DFT results

PBE+U predicts that monoclinic Ga2Cr2SrO7 (C2/c) has a highest spin magnetic moment among all atomic sites of 2.920 μB.
DFT-PBE gives monoclinic NiCdSi2O6 (C2/c) a highest spin magnetic moment among all atomic sites of 1.629 μB.
As measured, BaMn2As2 (I4/mmm) has an ordered moment of 3.9 μB (ThCr2Si2 type, for Mn). hybrid DFT (HSE06) gives tetragonal barium manganese arsenide (BaMn2As2) (I4/mmm) a highest spin magnetic moment among all atomic sites of 3.940 μB.
DFT-PBEsol gives orthorhombic vanadium dioxide (VO2) (Imma) a highest spin magnetic moment among all atomic sites of 1.035 μB.
In experiments on unstrained FeVO4 (P-1), the ordered moment is 4.51 μB (for Fe, the largest of three sites, along the ellipse's major axis, at 2 K, by neutron diffraction). AM05+U predicts that FeVO4 (Cmcm) (+1.5% shear strain between [001] and [010]) (remark: not the ground state) has a highest spin magnetic moment among all atomic sites of 4.274 μB.
LDA+U gives Na2FeO3 (Cmc21) (+1% biaxial strain in the (001) plane) a highest spin magnetic moment among all atomic sites of 3.212 μB, a strain energy per atom of 0.930 meV per atom and a mean in-plane stress (negative in compression) of 1.132 GPa.
Experiment gives MnS (α, Fm-3m) an ordered moment of 5 μB (for Mn, 4.2 K). DFT-PBE gives tetragonal manganese sulfide (MnS) (I-4m2) a highest spin magnetic moment among all atomic sites of 3.927 μB.
RPBE predicts that cubic manganese hexafluorozirconate (Fm-3m) has a highest spin magnetic moment among all atomic sites of 4.675 μB.
DFT-PBE predicts that H2NiSO5 (C2/c) (+2% uniaxial strain along [001], other dimensions held) has a highest spin magnetic moment among all atomic sites of 1.640 μB, a strain energy per atom of 1.040 meV per atom and a longitudinal stress in uniaxial tension (+) or compression (−) of 2.325 GPa.
TPSS gives orthorhombic MnMgSSe (Pmm2) (lattice parameters set to MgZnSSe values) a highest spin magnetic moment among all atomic sites of 4.334 μB.
As measured, VMoO5 (P4/n) has an ordered moment of 0.41 μB (for V, 2 K, neutron powder diffraction). hybrid DFT (HSE06) gives tetragonal vanadyl molybdate (VMoO5) (P4/n) a highest spin magnetic moment among all atomic sites of 0.998 μB.
hybrid DFT (HSE06) predicts that hexagonal VNb4Se8 (P63/mmc) (at p = 4 GPa) has a highest spin magnetic moment among all atomic sites of 1.853 μB.
PBE+U predicts that GdW4Si2 (Pnnm) has a highest spin magnetic moment among all atomic sites of 6.910 μB.
DFT (LDA) predicts that VFeP2S6 (C2) (+1% biaxial strain in the (001) plane) has a highest spin magnetic moment among all atomic sites of 2.978 μB.
PBE+U gives Ba2Ni2VF12 (P-1) a highest spin magnetic moment among all atomic sites of 1.830 μB.
PBE+U gives tetragonal Ga12NiEu2 (P4/nbm) a highest spin magnetic moment among all atomic sites of 6.720 μB.